DFT results

DFT-PBEsol gives Au1 Se2 Tl1 (space group I-4m2, No. 119) (same cell size and shape as AgTlSe2) a computed band gap of 0.00 eV.
DFT-PBE gives Al1 I3 P3 Pt4 Tl1 (space group P3m1, No. 156) a mean density of states in a window of roughly ±0.4 eV centred on E_F of 0.426 states/eV per atom.
Measurements on Co1 Si1 (P213) find a highest zone-centre phonon of 420 cm⁻¹ (single crystal, infrared reflectivity). DFT-PBE gives Co1 Si1 (space group Pmmn, No. 59) (remark: without LO-TO splitting) a highest optical phonon frequency at Γ of 385 cm^-1.
DFT-r2SCAN predicts that BVO4 (space group I-4) (at 4 GPa) has an average electron effective mass of 2.98 m0.
PW91 predicts that O4 Sc1 Ta1 (space group P-4m2, No. 115) (remark: doubtful) has an average electron effective mass of 0.68 m0.
WC gives Co1 Pd1 Si2 (space group P21, No. 4) (same cell size and shape as CoNiSi2) a mean density of states in a window of roughly ±0.2 eV centred on E_F of 0.370 states/eV per atom.
MACE-MPA-0+D3(BJ) (machine-learned potential) predicts that rutile ZnF2 (space group P42/mnm) (+1.6% uniaxial strain along [100], other dimensions held) has an energy relative to the unstrained structure of 1.183 meV per atom and an axial stress under uniaxial loading (tensile positive) of 1.928 GPa.
When unstrained Nb5N6 (P63/mcm) is measured, the volume is 11.02 Å³/atom (diffraction). DFT (LDA) predicts that Nb5N6 (space group P63/mcm) (-1.5% biaxial strain in the (11-20) plane) has an atomic volume of 10.5 Å³ per atom.